Simulation summary

GGA-PBEsol run on Ga6Cu6Th in Immm finished: cell volume per atom = 14.6 Å³ per atom
r2SCAN+rVV10 run on BiLu4Sb3 in Pm-3m finished: cell volume per atom = 28.1 Å³ per atom
r²SCAN run on CsLaIr4Si4 in P4/nmm finished: ρ_calc = 9.10 g cm⁻³, ΔE vs. competing phases = 39 meV/atom, cohesive energy of the solid = 5.99 eV per atom, DOS at EF = 0.34 per eV per atom
r2SCAN+rVV10 run on BiNaTeS in P4/nmm, neutral V_Te defect finished: change in net magnetic moment per vacancy = 0.00 Bohr magnetons
r2SCANh run on PtGe23N32 in R-3m finished: computed band gap including spin-orbit coupling = 3.13 eV, ρ_calc = 6.96 g cm⁻³, ΔE vs. competing phases = 147 meV/atom
r²SCAN run on Mo8Nb12Sc2Pd7Se8S32 in R3m finished: net magnetic moment μ = 0.00 μ_B/atom
HSE run on ordered Sn0.125Ge0.875 in P-43m finished: computed VBM–CBM gap = 0.12 eV [experimental value: Sn0.125Ge0.875 (alloy, Fd-3m): band gap = 0.49 eV (film, 4 K, photoluminescence peak)]
r²SCAN run on TbNiGa4 in Cmcm, (130) surface, no spin finished: vacuum work function = 4.45 eV
r²SCAN run on Pt5Co4 in I4/mmm finished: cell volume per atom = 13.6 Å³ per atom
r²SCAN run on Al3CoNb2 in Cmcm finished: cell volume per atom = 14.8 Å³ per atom
r²SCAN run on Al3BC in R3m finished: modulus of rigidity = 123 GPa, Young modulus = 289 GPa
r²SCAN run on AlZn3MgAsS4 in P1 finished: formation energy per atom = -1.03 eV per atom